YVO4 in I41/amd; r²SCAN; mean atomic volume 13.3 Å^3/atom [measured: volume 13.28 Å³/atom (diffraction)]
Li2Mo3S4 in P1; r²SCAN; mean atomic volume 16.5 Å^3/atom
Cr2TiS4 in C2/m; r²SCAN; mean atomic volume 17.5 Å^3/atom
NaGdTi2O6 in Pmn2_1; HSE06; mean atomic volume 11.1 Å^3/atom
Ba3RuO6 in P2_1/c; r²SCAN; mean atomic volume 16.7 Å^3/atom
Zr2PbC MAX phase; r²SCAN; mean atomic volume 18.7 Å^3/atom
Ba2Zn(PO4)2 in C2/m; r²SCAN; mean atomic volume 16.2 Å^3/atom
LiInSe2 in R-3m; HSE06; mean atomic volume 21.5 Å^3/atom
Tm5Co2Ag in I4/mcm; revTPSS; mean atomic volume 21.6 Å^3/atom
SiAs4Te7 in P-3m1; vdW-DF-cx; mean atomic volume 26.7 Å^3/atom
Ti6PdIn in Pm-3; r²SCAN; mean atomic volume 17.0 Å^3/atom
Ca2MgHgS4 in I-42m; r²SCAN; mean atomic volume 27.4 Å^3/atom
alpha-Li3N; r²SCAN; mean atomic volume 10.9 Å^3/atom [measured: volume 11.36 Å³/atom (diffraction)]
Sc4CoGe8 in Pmm2; r²SCAN; mean atomic volume 17.7 Å^3/atom
K2Fe4O7 in P-31m; r2SCAN+U; mean atomic volume 12.4 Å^3/atom
LiFe8O12 in P1; r2SCAN+U; mean atomic volume 10.5 Å^3/atom
Na4B2O5 in C2/c; r²SCAN; mean atomic volume 11.2 Å^3/atom [measured: volume 11.42 Å³/atom (diffraction)]
Ca6MoO8 in Fm-3m; r2SCAN+rVV10; mean atomic volume 14.0 Å^3/atom
Cu2GaAlSe4 in I-4; r²SCAN; mean atomic volume 21.7 Å^3/atom
LiGe3SbTe5 in R3m; r²SCAN; mean atomic volume 28.1 Å^3/atom
Nb4GaC3 in P6_3/mmc; r²SCAN; mean atomic volume 12.9 Å^3/atom
ZrCrAs in P-62m; r²SCAN; mean atomic volume 16.8 Å^3/atom
MgNi3Ge2 in P6_3/mmc; r²SCAN; mean atomic volume 13.1 Å^3/atom
α-quartz SiO2; r2SCAN+rVV10; mean atomic volume 12.3 Å^3/atom [measured: volume 12.57 Å³/atom (diffraction)]
Na2S4O6·2H2O in C2; r2SCAN+rVV10; mean atomic volume 12.8 Å^3/atom
HfZrSeS5 in Pm; r2SCAN+rVV10; mean atomic volume 21.3 Å^3/atom
Sr2Fe2Si2C in C2/m; r²SCAN; mean atomic volume 18.8 Å^3/atom
Cr9FeB6 in I4/m; r²SCAN; mean atomic volume 9.1 Å^3/atom
Mn3CoSi4 in R3; r²SCAN; mean atomic volume 11.5 Å^3/atom
TaNbO4 in C2/m; r²SCAN; mean atomic volume 13.6 Å^3/atom
Sc2ZnN in P63/mmc; r²SCAN; mean atomic volume 15.8 Å^3/atom
SiICl2 in C2/m; rev-vdW-DF2; mean atomic volume 34.4 Å^3/atom